How well do first-principles methods describe EuAl2Ge2 (P-3m1)?

Lattice constant c: calculated: GGA-PBEsol 6.969 Å | experiment: 7.27 Å (trigonal CaAl2Si2-type, single crystal, 4 K, single-crystal neutron diffraction); 7.32 Å (293 K, diffraction)
Net moment: calculated: GGA-PBEsol 1.373 μB/atom; HSE06 hybrid DFT 1.4 μB/atom; SOGGA 1.373 μB/atom; HSE12 1.402 μB/atom; r2SCAN meta-GGA 1.386 μB/atom | experiment: 1.4 μB (saturation moment per atom, trigonal CaAl2Si2-type, single crystal, 2 K, isothermal magnetization)
Volume: calculated: r2SCAN+rVV10 21.87 Å³/atom; GGA-PBEsol 21.33 Å³/atom; r2SCAN meta-GGA 22.14 Å³/atom; PET-OMat-S (machine-learned potential) 22.39 Å³/atom | experiment: 22.51 Å³/atom (293 K, diffraction)
Lattice constant a: calculated: GGA-PBEsol 4.208 Å | experiment: 4.19 Å (trigonal CaAl2Si2-type, single crystal, 4 K, single-crystal neutron diffraction)